First-principles data

We ran HSE06@PBE on the (110) surface of Cs2SnBr2I4 (Imm2) (13.7 Å film) and found that its calculated minimum vertical band gap is 1.487 eV. Measurements on Cs2SnBr2I4 (alloy, Fm-3m) find an optical gap of 1.4 eV (film, UV-vis-NIR absorption edge). When the (0001) facet of Y2O3 (yttrium oxide) (R-3c, #167) (film thickness 15.2 Å) is calculated with PBEsol, the calculated minimum vertical band gap is 2.515 eV. Experimentally, bulk Y2O3 (Ia-3) has a band gap of 5.6 eV (approximate). When the (010) surface of FeNiB2 (Pmc21) (11.7 Å film) is calculated with LDA (remark: doubtful), the electron work function is 5.36 eV. When an atomically thin sheet of WSSe (P-3m1, #164) (thickness of 2 layers) is calculated with PBE0@PBE, the ionization potential is 5.13 eV. We ran rev-vdW-DF2 on a Br atom occupying a Se lattice site in SiSe2 (C2/c, #15) (1/24 substitution) and found that its lattice constant a is 11.17 Å, its unit cell dimension b is 5.905 Å, its c-axis lattice parameter is 5.904 Å, its mean distance between the dopant and its 2 nearest neighbours is 2.519 Å and its relative variation of the volume per atom is -0.407 %. When intermetallic YSc(11-20) (P-6m2, #187) (film thickness 10.3 Å) is calculated with PBE, the density of electronic states g(E) within roughly 0.2 eV on either side of the Fermi level is 2.003 states/eV per atom. We ran PBEsol on V2NbTaTi2N6 (C2, #5) and found that its average volume per atom is 9.5 A^3/atom. When the (010) facet of Ga4AlAs5 (gallium aluminum arsenide) (Cm, #8) (film thickness 4.0 Å) is calculated with HSE06@PBE, the calculated minimum vertical band gap is 2.455 eV. Measurements on Al0.2Ga0.8As (alloy, F-43m) find a band gap of 1.76 eV (film, low temperature, -400 mV bias, photocurrent onset). We ran HSE03 on c-BAs(110) (film thickness 15.2 Å) and found that its ionization potential is 5.42 eV. When FeB-type HfSi(100) (film thickness 17.1 Å) is calculated with rVV10, the density of electronic states g(E) within roughly 0.2 eV on either side of the Fermi level is 0.520 states/eV per atom. When intermetallic AgAl (R-3m, #166) is calculated with r²SCAN, the density of electronic states g(E) within roughly 0.2 eV on either side of the Fermi level is 0.315 states/eV per atom. When intermetallic Fe3CoPdNi(010) (Cm, #8) (film thickness 5.4 Å) is calculated with PBEsol, the γ_surf is 2.54 J/m2.